| crystal | space group | system | theory | average volume per atom [A^3/atom] | lab value |
|---|---|---|---|---|---|
| trigonal WSnS$_{3}$Se | No. 156 | - | DFT-LDA | 19.6 | - |
| orthorhombic LiNbO$_{3}$ | No. 62 | - | GGA-PBEsol | 10.5 | LiNbO3 (R3c): volume = 10.63 Å³/atom (293 K, diffraction) |
| orthorhombic CSi$_{3}$O$_{8}$ | No. 65 | - | PBE+D3(BJ) | 7.6 | - |
| tetragonal MoGeSi | No. 107 | [001] axis strained uniaxially by -1.5% | GGA-PBE | 14.5 | - |